Q: What does HSE06+D3(BJ) give for Sn3SeS5 (R3, #146) (under uniaxial strain of -2.25% in the [11-20] direction, other dimensions fixed)?
A: The theoretical band gap is 1.87 eV.

Task: estimate the revPBE0+SOC result for Mo3WSe4Te4 (P3m1, #156) (strained +1.12% in shear between [1-100] and [11-20]).
Answer: theoretical band gap 1.14 eV

Task: estimate the SCAN result for AuLaSO2 (P2_1, #4) ((001)-plane biaxial strain: -2.4%).
Answer: theoretical band gap 1.51 eV

Q: What does HSE06 give for AgCuLa2Zn2P4 (Cm, #8)?
A: The theoretical band gap is 0.61 eV.

Q: What does evGW@r2SCAN give for SnAg2SeSTe (Cc, #9)?
A: The theoretical band gap is 0.72 eV.

Q: What does r2SCAN give for TaSe2F (Imma, #74)?
A: The theoretical band gap is 0.00 eV.

Q: What does SCAN give for the Zr-Rh-Li compound ZrRh2Li (P4/mmm, #123)?
A: The theoretical band gap is 0.00 eV.

Q: What does HSE06 give for magnesium mercury zinc telluride (MgHg3ZnTe5) (R3m, #160) (under 1.5 GPa)?
A: The theoretical band gap is 0.67 eV.

Q: What does r2SCAN give for the Hf-Ti-Hg compound HfTi2Hg3 (P4/mmm, #123)?
A: The theoretical band gap is 0.00 eV.

Task: estimate the optB88-vdW result for half-Heusler BiRhZr.
Answer: theoretical band gap 1.01 eV

Q: What does r2SCAN+rVV10 give for radium sulfide (RaS2) (C2/c, #15) ((001)-plane biaxial strain: +1.6%)?
A: The theoretical band gap is 2.12 eV.

Q: What does LDA give for the Ru-Pt-Co-Ni compound RuPtCoNi5 (P4/mmm, #123)?
A: The theoretical band gap is 0.00 eV.

Task: estimate the DD-r2SCANH result for sodium lithium thallium iodide (Na2LiTlI4) (Cmmm, #65).
Answer: theoretical band gap 4.50 eV

Q: What does WC+SOC give for HfNb2Au (P4/mmm)?
A: The theoretical band gap is 0.00 eV.

Task: estimate the rMGGAC result for Mg2AsN3 (Cmc2_1, #36).
Answer: theoretical band gap 3.60 eV

Task: estimate the SOGGA result for NbS2H (R3m, #160).
Answer: theoretical band gap 1.55 eV

Q: What does PBEsol give for HfNb2Mo (P4/mmm) (+1.5% shear strain between [001] and [100])?
A: The theoretical band gap is 0.00 eV.

Task: estimate the rMGGAC result for cadmium mercury beryllium telluride (CdHgBe2Te4) (P3m1, #156).
Answer: theoretical band gap 1.73 eV

Task: estimate the HISS+SOC result for the La-Ag-Cd compound La2AgCd3 (P-6m2, #187).
Answer: theoretical band gap 0.00 eV

Task: estimate the GLLB-SC result for open-framework Si (Si24).
Answer: theoretical band gap 0.95 eV
As measured, it has a band gap of 1.35 eV (Si24, quasi-direct).

Task: estimate the HSE06 result for ZnLi2GeTe4 (I-4, #82).
Answer: theoretical band gap 1.80 eV

Q: What does WC give for AuBaSiGe2 (I4mm, #107)?
A: The theoretical band gap is 0.00 eV.

Task: estimate the PBEsol result for MgTiSe3 (R-3).
Answer: theoretical band gap 0.23 eV

Q: What does PBEsol give for HfZrGe (P4/nmm)?
A: The theoretical band gap is 0.00 eV.

Task: estimate the PBEsol result for Ba2GaO3Cl (P4/nmm).
Answer: theoretical band gap 1.87 eV

Q: What does rSCAN give for GaB2NSb2 (P3m1, #156)?
A: The theoretical band gap is 0.00 eV.

Q: What does HSE06 give for Al3InPSb3 (R3m, #160) (-1% uniaxial deformation along [11-20])?
A: The theoretical band gap is 0.97 eV.

Q: What does HSE06 give for SrCaAu2Ga2 (P-3m1) (+1.5% uniaxial strain along [1-100])?
A: The theoretical band gap is 0.00 eV.

Task: estimate the HSE06 result for wurtzite CdO (P6_3mc, #186) (-1% uniaxial deformation along [1-100]).
Answer: theoretical band gap 0.86 eV
Measurements on unstrained CdO (rocksalt, Fm-3m) find a band gap of 0.84 eV (300 K, indirect).

Task: estimate the HSE06 result for lanthanum scandium oxide (La4Sc2O9) (P3m1, #156).
Answer: theoretical band gap 4.66 eV

Q: What does BLYP give for SrZrP2O8 (P-3)?
A: The theoretical band gap is 3.73 eV.

Task: estimate the HSE06 result for potassium yttrium sulfide (KYS2) (P-3m1, #164) (lattice fixed to that of KBiS2).
Answer: theoretical band gap 3.56 eV
As measured, KYS2 (R-3m) has an optical gap of 4.01 eV (at room temperature, from photoluminescence excitation spectra, on an Eu-doped single crystal).